First-principles data

## strontium aluminum tantalate (Sr₂AlTaO₆) in P4/mmm
GGA-PBE results
formation energy per atom: -3.22 eV/atom

## copper monotelluride (CuTe) in F4̄3m
r²SCAN results
formation energy per atom: -0.06 eV/atom
experiment: CuTe (Pmmn): formation enthalpy -23.6 kJ/mol, or -0.1223 eV/atom (powder, 298 K, emf)

## Cd2Zn3S3Se2 in R3m
PBE+D3 results
remark: doubtful: it includes the strain energy of another functional's geometry
formation energy per atom: -0.71 eV/atom

## SnSi₅C₆ in P31m
GGA-PBEsol results
formation energy per atom: -0.07 eV/atom

## ScLuO₃ in R3
r²SCAN results
formation energy per atom: -3.85 eV/atom

## PrScAgZn in P4mm
SevenNet-l3i5 (machine-learned potential) results
remark: doubtful: it relaxed to a cell whose proportions differ from the given one's by over 8%
formation energy per atom: -0.30 eV/atom

## In4GaAlP6 in Cm
r2SCAN+D3(BJ) results
formation energy per atom: -0.43 eV/atom

## Mg₇S₆Se in Imm2
LDA results
formation energy per atom: -1.40 eV/atom

## Ag₃Ga₄ in Amm2
MS2 results
remark: doubtful: it includes the strain energy of another functional's geometry
formation energy per atom: 0.03 eV/atom

## W₃MoO₁₂ in P4mm
GGA-PBEsol results
formation energy per atom: -2.13 eV/atom

## HfZr2TiO8 in I-4
WC results
formation energy per atom: -3.53 eV/atom

## HfZrRe₂Si₂ in Amm2
GGA-PBE results
formation energy per atom: -0.78 eV/atom

## ZrO2 in P42/nmc
MS2 results
remark: doubtful: it includes the strain energy of another functional's geometry
formation energy per atom: -3.55 eV/atom
experiment: ZrO2 (baddeleyite, P21/c): formation enthalpy -1100.6 kJ/mol, or -3.8023 eV/atom

## YFe₉Sn₄ in I4/mcm
GGA-PBE results
formation energy per atom: -0.01 eV/atom

## MnFeNi₆ in Fm3̄m
GGA-PBEsol results
formation energy per atom: -0.09 eV/atom

## TlCuI₃ in P6₃/mmc
GGA-PBE results
formation energy per atom: -0.39 eV/atom